Calculated properties

Crystal, Space group, Case, lab value, Functional, Result
Hf5ZrN6, "P-3m1, No. 164", -, -, r²SCAN, shear modulus 153 GPa; Young's modulus 386 GPa
SrNdNi2Ge4, Amm2, "(100) surface, no spin", -, r²SCAN, surface energy 1.05 J/m2
ScHfN2, "R-3m, No. 166", isolated Rh solute atom, -, PBEsol, heat of solution of Rh 2.51 eV; heat of solution of Rh at saturation 2.72 eV; change of volume by one atom of Rh -0.4 Å³
CaIrO3-type magnesium metagermanate, -, copper replacing magnesium (Cu_{Mg}), -, "r²SCAN, against HSE06's band edges", "defect's donor level, below the conduction-band bottom 3.28 eV; depth of Cu's deepest level 1.45 eV; defect's acceptor level, above the valence-band top 3.38 eV"
InSiS3, "R-3, No. 148", -, -, DD-r²SCANH with spin-orbit coupling, calculated band gap 2.62 eV
Sr2GaRuO6, C2/m, (010) surface, -, r²SCAN, ionization potential 5.18 eV
Ge26SiTe27, Fm-3m, no spin, -, HSEsol, volume 25.9 Å³/atom
zinc hexafluorostannate(01-12) surface, "R-3, No. 148", -, -, r²SCAN, surface energy 0.42 J/m2
Sr2Ag2Al(100) surface, "Fdd2, No. 43", -, -, PBEsol, surface energy 0.72 J/m2
Y3IrO, "Cmcm, No. 63", -, -, r²SCAN+rVV10, formation energy -1.70 eV/atom
ZnMoTeO6, "P2_12_12, No. 18", -, -, r²SCAN+rVV10, formation energy -1.71 eV/atom
Y2O2Te, I4/mmm, "neutral O vacancy, O-rich", -, r²SCAN, formation energy 6.78 eV
LaPdIn2(170) surface, "Cmcm, No. 63", -, -, LDA, surface energy 1.07 J/m2
Mg7Tl5(312) surface, "Cmmm, No. 65", -, -, r²SCAN+rVV10, work function 3.83 eV
Cd5TeSe4, "P3m1, No. 156", neutral cadmium vacancy defect (Vac_{Cd}), -, r²SCAN+rVV10, change of the net moment by a vacancy 0.00 μB
Ge2Te3, "P-3, No. 147", -, -, r²SCAN, density 4.36 g/cm³; energy above competing phases -6 meV/atom; cohesive energy 2.98 eV/atom
Nd2PtO4(311) surface, "Cmce, No. 64", -, -, r²SCAN, surface energy 1.20 J/m2
Ti7Ta8CoC16(1-31) surface, "P-1, No. 2", nonmagnetic calculation, -, r²SCAN, surface energy 1.65 J/m2
Cd2SeS, "I-42d, No. 122", -, -, r²SCAN, binding energy of a hydrogen-like donor 19.3 meV; orbital radius of a hydrogen-like donor 38.7 Å; static permittivity that screens a point charge 9.6
Bi7Ta3O18, P1, -, "volume = 14.47 Å³/atom (293 K, diffraction)", r²SCAN, volume 14.7 Å³/atom
ThAuAl2(112) surface, "Cmcm, No. 63", -, -, r²SCAN, work function 3.85 eV
Nd5Bi4Te(310) surface, "I4/m, No. 87", -, -, r²SCAN+rVV10, work function 3.57 eV
Ba2Hf3O8, C2/m, -, -, r²SCAN, bulk modulus 112 GPa
LiPdPt6(331) surface, "Fm-3m, No. 225", -, -, r²SCAN, surface energy 1.91 J/m2